DFT results

Compound; Symmetry; Case; Theory; Remark; Result; lab value
hexagonal UPtSb; P6_3/mmc; -; r²SCAN; doubtful: this method may have relaxed the cell to another structure than the given one; atomic volume 21 A^3/atom; -
HfMo3C2N2; R-3m; -; HSE; -; density of states within about 0.2 eV of the Fermi energy 0.530 states/eV per atom; -
Ba2ZrS2Te2; I4/mmm; +3% uniaxial strain along [001], other dimensions held; PBE0-1/3; -; theoretical lowest direct bandgap 1.758 eV; -
triclinic Mg2CuAs2O8; P-1; -; MS-B86bl; doubtful: it includes the strain energy of another functional's geometry; formation energy -1.6 eV atom⁻¹; -
triclinic UNi2P2O10; P-1; -; HISS; -; theoretical E_gap 4.9 eV; -
YLiO2; P63/mmc; -; MACE-MPA-0 (machine-learned potential); without LO-TO splitting; top zone-centre optical mode 859 1/cm; -
cubic CrTl; Fd-3m; -; GGA-PBEsol; without LO-TO splitting; top zone-centre optical mode 111 1/cm; -
trigonal TiMoAlC; P-3m1; -; GGA-PBEsol; -; formation energy -0.5 eV atom⁻¹; -
cubic Cu3AsS4; P-43m; -; HSE; doubtful: it includes the strain energy of another functional's geometry; formation energy -0.2 eV atom⁻¹; Cu3AsS4 (enargite, Pmn21): formation enthalpy = -179 kJ/mol, or -0.2319 eV/atom (298.15 K)
Hf3Si4C2Ge5; R3m; -; r²SCAN; -; formation energy 0.2 eV atom⁻¹; -
orthorhombic Co5Ni3Pt2; Amm2; +4.5% shear strain between [010] and [001]; HSE; -; theoretical E_gap 0.0 eV; -
V8CrMo; C2/m; -; HISS; -; theoretical E_gap 0.0 eV; -
tetragonal TaNbO5; P4/nmm; -; MACE-MPA-0 (machine-learned potential); -; formation energy -2.8 eV atom⁻¹; -
Y3TaO7; Cmcm; +2.25% shear strain between [001] and [100]; HSE12s; -; theoretical E_gap 5.3 eV; -
monoclinic BaCa3Sn2Sb4; C2; at 2 GPa; r²SCAN; -; density of states within about 0.2 eV of the Fermi energy 0.329 states/eV per atom; -
tetragonal Sn4CdS4Te; I4/m; -; SG4; -; theoretical E_gap 0.0 eV; -
rhombohedral Mn2MoN; R3m; -; r²SCAN; -; "density of states within about 0.2 eV of the Fermi energy 0.742 states/eV per atom; ⟨v_F⟩ 2.857 10⁵ m/s; DOS spin polarization near E_F -8.53 %; max. atomic spin moment m_s 2.502 Bohr magnetons"; -
tetragonal Ta2Co; I4/mcm; +1% biaxial strain in the (110) plane; r²SCAN; -; "strain-induced change in total energy 2.890 meV/atom; mean in-plane normal stress in the tension-positive convention 2.841 GPa"; -
Hf3AlAs; Cmcm; -; DFT-LDA; -; theoretical E_gap 0.0 eV; -
Ta2Mo9; C2/m; +1.5% shear strain between [001] and [010]; PET-OMat-S (machine-learned potential); -; "strain-induced change in total energy 1.011 meV/atom; τ 1.318 GPa"; -
rhombohedral Zr2PtNiSi2; R3m; -; HSE; -; theoretical E_gap 1.3 eV; -
rhombohedral Mg2ScBiO6; R3; -; GGA-PBEsol; -; electron effective mass m* 0.49 m₀; -
RbK3I4; Cmmm; on the lattice of RbTl3I4; vdW-DF3-opt1; -; theoretical E_gap 3.9 eV; -
SiC; P3m1; +2% uniaxial strain along [1-100]; GGA-PBEsol; -; electron effective mass m* 0.35 m₀; unstrained SiC (phase not stated): electron mass = 0.6 m_e
rhombohedral AlSc7N8; R-3m; -; SevenNet-0 (machine-learned potential); -; "elastic constant C44 100.8 GPa; ν_H 0.276; aggregate compressional wave velocity V_P 8.789 km/s; speed of sound (shear waves, polycrystal) 4.887 km/s; Θ_D (elastic) 727.5 K"; -
orthorhombic Ti2Ta3V3; Immm; on the lattice of Ti2Ta3Nb3; r²SCAN; -; density of states within about 0.2 eV of the Fermi energy 1.564 states/eV per atom; -
rhombohedral MoRu; R-3m; on the lattice of MoAg; DFT-LDA; -; theoretical E_gap 0.0 eV; unstrained Mo0.5Ru0.5 (alloy): band gap = 0 eV (a metal, no gap)
ε-Ag3Sn; Pmmn; +2% biaxial strain in the (100) plane; HSE; -; atomic volume 19 A^3/atom; unstrained Ag3Sn (Pmmn): volume = 18.49 Å³/atom (diffraction)
rhombohedral TlGaF6; R-3; -; RS-DDH; -; theoretical lowest direct bandgap 6.772 eV; -
AgPbSBr; P4/nmm; -; HSE; -; density of states within about 0.2 eV of the Fermi energy 0.107 states/eV per atom; -
Ta2MnPt9; P4/mmm; on the lattice of Zr2MnPt9; GGA-PBEsol; -; "density of states within about 0.4 eV of the Fermi energy 0.418 states/eV per atom; DOS spin polarization near E_F -1.72 %; isotropic shear modulus μ (Hill approximation) 110.4 GPa; isotropic Young's modulus in the Voigt–Reuss–Hill (VRH) scheme 287.2 GPa; elastic constant C11 361.6 GPa; elastic constant C12 183.9 GPa"; -
monoclinic BaPbHgO2I2; Cm; -; GW (G₀W₀@r²SCAN); -; theoretical E_gap 3.8 eV; -